{"formula": "gamma-Ge3N4", "sg": "Fd-3m", "xc": "GLLB-SC", "calculated direct band gap [eV]": 3.010}
{"formula": "CaSrSn2O6", "sg": "P4/mmm", "xc": "PBE0@PBE", "calculated direct band gap [eV]": 4.931}
{"formula": "BaTiO3", "sg": "Amm2", "xc": "r2SCANh", "calculated direct band gap [eV]": 3.768, "measured": "BaTiO3 (tetragonal, P4mm): smallest direct gap 3.05 eV (single crystal, 298 K, from k^2 extrapolation, optical absorption edge)"}
{"formula": "ordered Mg0.5Zn0.5O", "sg": "P3m1, trigonal", "case": "-1.5% biaxial strain parallel to (0001)", "xc": "GW (G0W0@PBE)", "calculated direct band gap [eV]": 3.590, "measured": "Mg0.5Zn0.5O (alloy, P63mc): band gap 4.5 eV (film)"}
{"formula": "ordered W0.25Mo0.75O3", "sg": "Pm, monoclinic", "xc": "HSEsol", "calculated direct band gap [eV]": 3.567}
{"formula": "NaCu3O2", "sg": "R-3m", "case": "at 2.5 GPa", "xc": "HSE03", "calculated direct band gap [eV]": 2.506}
{"formula": "Cd2MgSe3", "sg": "P3m1, trigonal", "case": "[1-100] axis strained by +4.5%, remaining dimensions unchanged", "xc": "r2SCAN0", "calculated direct band gap [eV]": 2.792}
{"formula": "AgNaNb2O6", "sg": "R3, rhombohedral", "xc": "HSE06@PBE", "calculated direct band gap [eV]": 4.052}
{"formula": "Y4Sc2InBN8", "sg": "Pm", "xc": "PBE", "calculated direct band gap [eV]": 1.160}
{"formula": "O5SbTa", "sg": "Pm, monoclinic", "case": "under uniaxial strain of +2.4% in the [010] direction", "xc": "HSE06@PBE", "calculated direct band gap [eV]": 2.860}
{"formula": "AlIn3PAs3", "sg": "Pm", "case": "at 1.5 GPa", "xc": "LAK", "calculated direct band gap [eV]": 1.246}
{"formula": "ordered Mg0.5Zn0.5F2", "sg": "Cmmm, orthorhombic", "case": "-1.5% biaxial strain parallel to (001)", "xc": "PBEsol", "calculated direct band gap [eV]": 5.148}
{"formula": "monoclinic strontium zinc tungstate", "case": "+1.5% biaxial strain parallel to (001)", "xc": "mBJ", "calculated direct band gap [eV]": 4.232}
{"formula": "BiSb5Te9", "case": "two-dimensional (2D) nanosheet, εxx = +2%, other strain components zero, x ∥ shortest lattice vector", "xc": "HSE06@PBE", "calculated direct band gap [eV]": 1.200}
{"formula": "magnesium monoxide", "case": "-2.4% biaxial strain parallel to (001), zero out-of-plane strain", "xc": "HSE06@PBE", "calculated direct band gap [eV]": 6.707, "measured": "unstrained MgO (rock-salt, Fm-3m): band gap 7.8 eV (approximate)"}
{"formula": "strontium gallium tantalate", "sg": "I4/m, tetragonal", "case": "-1% biaxial strain parallel to (001)", "xc": "HSE06@PBE", "calculated direct band gap [eV]": 5.962}
{"formula": "ilmenite magnesium metastannate", "xc": "GW (G0W0@PBE)", "calculated direct band gap [eV]": 4.990}
{"formula": "high-temperature clinoenstatite (MgSiO3)", "sg": "C2/c", "case": "at 2.5 GPa", "xc": "r²SCAN", "calculated direct band gap [eV]": 5.750, "measured": "MgSiO3 (enstatite, Pbca) at ambient pressure: band gap 8.8 eV (300 K, normal-incidence specular reflectance)"}
{"formula": "Bi3S3SbTe3", "case": "two-dimensional (2D) nanosheet, +1% in-plane biaxial strain", "xc": "HSE06@PBE", "calculated direct band gap [eV]": 1.536}
{"formula": "indium antimonate", "sg": "P3121, trigonal", "xc": "HSE06@PBE", "calculated direct band gap [eV]": 3.403}
{"formula": "Zn3InAlO6", "sg": "R3m", "case": "-1% biaxial strain in the (0001) plane", "xc": "LDA", "calculated direct band gap [eV]": 1.258}
{"formula": "β-quartz silicon(IV) oxide", "case": "+1.2% biaxial strain parallel to (0001)", "xc": "LDA", "calculated direct band gap [eV]": 5.733, "measured": "unstrained SiO2 (P42/mnm): optical gap 8.75 eV (single crystal, 290 K, optical absorption threshold)"}
{"formula": "β-magnesium dihydride", "sg": "Pa-3, cubic", "xc": "PBE", "calculated direct band gap [eV]": 3.400}
{"formula": "yttrium orthotantalate", "sg": "P-4m2, tetragonal", "xc": "r²SCAN", "calculated direct band gap [eV]": 3.396, "measured": "YTaO4 (C2/c): band gap 5.0 eV (transmittance)"}
{"formula": "ordered Zn2Sn0.5Si0.5O4", "sg": "F-43m, cubic", "xc": "HSEsol", "calculated direct band gap [eV]": 3.222}
{"formula": "InGaZnO4", "sg": "R3m", "case": "-1.6% biaxial strain in the (0001) plane", "xc": "PBE", "calculated direct band gap [eV]": 1.119, "measured": "unstrained InGaZnO4 (R-3m): band gap 3.27 eV (powder, optical gap)"}
{"formula": "alpha-tin(II) oxide", "xc": "LDA", "calculated direct band gap [eV]": 1.972, "measured": "smallest direct gap 2.27 eV"}
{"formula": "indium mononitride", "case": "under uniaxial strain of +0.8% in the [0001] direction", "xc": "mBJ", "calculated direct band gap [eV]": 0.820, "measured": "unstrained InN (wurtzite, P63mc): band gap 0.7 eV (298 K, approximate)"}
{"formula": "Al2O5Sn", "sg": "Pnma, orthorhombic", "xc": "rSCAN", "calculated direct band gap [eV]": 3.272}
{"formula": "alpha-molybdenum(IV) telluride", "case": "at 1.5 GPa", "xc": "LDA", "calculated direct band gap [eV]": 0.951, "measured": "MoTe2 (P63/mmc): smallest direct gap 1.06 eV (roughly, as the A exciton's energy, at an unstated temperature, by spectroscopic ellipsometry, on exfoliated multilayer flakes)"}
{"formula": "ordered Cd0.8Zn0.2Se", "sg": "Imm2, orthorhombic", "xc": "HSE06@PBE", "calculated direct band gap [eV]": 1.351}
{"formula": "ordered Ge0.25Si0.75O2", "sg": "P2/m, monoclinic", "case": "+2% biaxial strain parallel to (010)", "xc": "HSE03", "calculated direct band gap [eV]": 5.362}